At the SCAN level, Si5GeSb8 (Pm) (remark: doubtful) shows a mean density of states in a window of roughly ±0.4 eV centred on EF of 0.282 states/eV per atom.

Experiment gives unstrained NbN (Fm-3m) a band gap of 0 eV (a metal, no gap). At the DFT-PBEsol level, WC-type niobium mononitride (P-6m2) (+2.4% biaxial strain parallel to (10-10), zero out-of-plane strain) shows a computed VBM–CBM gap of 0.00 eV.

At the DFT-PBE level, Sr2SnHfO6 (P4/mmm) shows a formation energy per atom of -2.79 eV/atom.

At the r2SCAN+rVV10 level, trigonal Pb3ZrHf2O9 (P-3m1) shows an average electron effective mass of 0.29 m_0.

According to PET-OMAD-S (machine-learned potential), tetragonal ordered Ti3In0.5Al0.5C (P4/mmm) (remark: without LO-TO splitting) has a highest Γ-point phonon frequency of 681 cm⁻¹.

According to LDA+U, monoclinic Bi2FeAlO6 (C2/m) (remark: doubtful) has a max. atomic spin moment ms of 4.153 Bohr magnetons.

Experiment gives unstrained AlAs (zinc blende, F-43m) a highest zone-centre phonon of 363 cm⁻¹ (Raman). According to DFT-PBE, cubic AlAs (aluminum arsenide) (F-43m) (in the AlP lattice) (remark: without LO-TO splitting) has a highest Γ-point phonon frequency of 397 cm⁻¹.

According to DFT (r2SCAN), tetragonal ordered Cs0.5K0.5PbI3 (P4/mmm) has a computed VBM–CBM gap of 1.58 eV.